Compound	Symmetry	System	Method	Remark	Result	measured
PtAgCuAl	Pmmm	at 6 GPa	PET-MAD-S 1.6 (machine-learned potential)	-	mean atomic volume 13.9 Å³ per atom	-
InGaAlP3	P3m1	+2% biaxial strain in (0001), no Poisson relaxation	GW (G0W0@PBE)	-	calculated energy band gap 1.71 eV	-
Mn2PtO6	P42/mnm	-	PBE+U	-	net spin moment 0.67 μB per atom	-
Si3C2Ge	P3m1	-	r2SCAN meta-GGA	-	DOS within ~0.2 eV of E_F 0.228 states/eV per atom	-
Cd2ZnS2Se	Imm2	-	DFT (PBEsol)	-	CBM effective mass 0.10 m0	-
CsCdAs3O6	R3	-	DFT (PBEsol)	-	mean atomic volume 19.9 Å³ per atom	-
B3SbAs2	Imm2	-	DFT (PBEsol)	-	mean atomic volume 15.0 Å³ per atom	-
CdIn2SnO6	P-6m2	-	MACE-MPA-0 (machine-learned potential)	-	mean atomic volume 14.4 Å³ per atom	-
InGa3TeSe3	P3m1	(0001) plane strained biaxially by +1%	r2SCAN meta-GGA	-	calculated smallest valence-to-conduction band gap at the same k-point 0.239 eV	-
Ni	I4/mmm	-	MEAM (force field)	-	mean atomic volume 11.0 Å³ per atom	Ni (Fm-3m): volume = 10.94 Å³/atom (diffraction)
NiFe9	P-6m2	-	EAM (force field)	-	elastic modulus C44 29.68 GPa; Poisson's ratio (Voigt–Reuss–Hill average) 0.381; polycrystalline longitudinal elastic wave velocity v_l 4.335 km s⁻¹; v_t (polycrystal) 1.899 km s⁻¹; θ_D from elastic constants 280.5 K	-
LaLuO3	P3m1	(0001) plane strained biaxially by -2.4%	GW (G0W0@PBE)	doubtful: the result may have an error that comes from the set-up or the analysis	calculated energy band gap 4.58 eV	LaLuO3 (Pnma): optical gap = 5.6 eV (at an unstated temperature, on a single crystal)